DFT (PBE) predicts that ordered Zr₀.₅Ti₀.₅Si (Pmmn, orthorhombic) has a DOS near EF (about ±0.2 eV) of 0.407 states/eV per atom. GW (G0W0@PBE) predicts that ordered Mg₀.₅Zn₀.₅O (P3m1, trigonal) (6 GPa) has a calculated Eg^dir of 3.756 eV. When Mg0.5Zn0.5O (alloy, P63mc) is measured, the band gap is 4.5 eV (film). MACE-MPA-0 (machine-learned potential) predicts that KScTi2O6 (P4/mmm) has a frequency of the lowest Γ-point optical mode (negative values denote imaginary frequencies) of -279.7 1/cm. rev-vdW-DF2 predicts that h-boron nitride (+1.5% equibiaxial strain in (0001), other strain components zero) (remark: without LO-TO splitting) has an ω_max(Γ) of 1265 1/cm. When unstrained BN (hexagonal, AA' stacking, P63/mmc) is measured, the highest zone-centre phonon is 1367 cm⁻¹ (infrared spectroscopy). PBE+D3(BJ) predicts that cubic cesium antimonide (Fm3̄m, cubic) has an atomic volume of 48.7 Å3/atom. PBE+D3(BJ) gives AlBNP (P-6m2) (remark: without LO-TO splitting) an ω_max(Γ) of 1022 1/cm. r2SCAN+rVV10 predicts that ordered HfS₀.₅SeTe₀.₅ (P3m1, trigonal) (1 GPa) has a DOS near EF (about ±0.2 eV) of 0.171 states/eV per atom. DFT (PBE) predicts that Cs2PdCl4 (P4/mmm) has an E_form of -1.46 eV per atom. DFT (PBEsol) predicts that TiWO5 (I4mm) (remark: doubtful) has an orientationally averaged effective hole mass (harmonic average) of 1.412 m_e. DFT (PBEsol) predicts that InAg7O4 (C2/m) (+2.25% biaxial strain in the (001) plane, other dimensions held) has a mean NN distance of 2.103 Å, a shortest O nearest-neighbour distance of 2.066 Å and a longest O bond length in the first coordination shell of 2.374 Å. DFT (PBEsol) predicts that AuInO₂ (R3̄m, rhombohedral) has a DOS near EF (about ±0.2 eV) of 0.174 states/eV per atom and an average Fermi velocity of 1.917 10⁵ m/s. rev-vdW-DF2 predicts that Mn₂AsCl (P4mm, tetragonal) ((001)-plane biaxial strain: +1.2%) has an εzz (z normal to the (001) plane) of -1.493 %. PET-MAD-S 1.6 (machine-learned potential) predicts that Pb4TeSe3 (Pm-3m) (-1.2% uniaxial strain along [111]) has a frequency of the lowest Γ-point optical mode (negative values denote imaginary frequencies) of -35.97 1/cm. r2SCAN meta-GGA gives fluorite-type SnO2 (Fm-3m) an E_form of -1.69 eV per atom. In the lab, SnO2 (cassiterite, P42/mnm) shows a formation enthalpy of -581 kJ/mol (298 K). PET-OMat-S+D3(BJ) (machine-learned potential) gives Cd5S3SeTe (Imm2) (at 8 GPa) an atomic volume of 24.6 Å3/atom. SevenNet-l3i5 (machine-learned potential) gives CsCl-type NiMn an atomic volume of 12.4 Å3/atom. In the lab, NiMn (Pm-3m) shows a volume of 13.23 Å³/atom (diffraction). revPBE gives FeCoNi₂ (Pmmm, orthorhombic) ((001)-plane biaxial strain: -1%) a net spin moment of 1.40 μB per atom. DFT (PBEsol) gives CdFe₂O₄ (cadmium ferrite) (I4₁/amd, tetragonal) ((001)-plane biaxial strain: -2%) a cell length a of 5.905 Å, a lattice parameter c of 9.171 Å, a density ρ of 5.984 g/cc, a mean NN distance of 1.999 Å, a shortest Fe nearest-neighbour distance of 1.974 Å and a longest Fe bond length in the first coordination shell of 2.085 Å. Experiment gives unstrained CdFe2O4 (spinel, Fd-3m) a density of 5.76 g/cm³ (X-ray density). DFT (PBEsol) gives ordered AuCl₀.₅I₀.₅ (P3m1, trigonal) (remark: doubtful) a mean NN distance of 2.537 Å and a cell length a of 4.275 Å. DFT (PBEsol) predicts that GeSi₂ (P3̄m1, trigonal) ((0001)-plane biaxial strain: +3.6%) has an atomic volume of 22.1 Å3/atom. DFT (PBE) gives VCrSe₂ (C2/m, monoclinic) a shortest Cr nearest-neighbour distance of 2.563 Å and a longest Cr bond length in the first coordination shell of 3.002 Å. DFT (PBE) gives Cs₂AuAlI₆ (P4/mmm, tetragonal) an atomic volume of 40.9 Å3/atom. PET-OMat-S (machine-learned potential) gives CuPt-ordered In₀.₅Al₀.₅P (R3m, rhombohedral) a frequency of the lowest Γ-point optical mode (negative values denote imaginary frequencies) of 72.80 1/cm. DFT (PBE) predicts that LiPS3 (C2/m) has a calculated Eg^dir of 2.094 eV.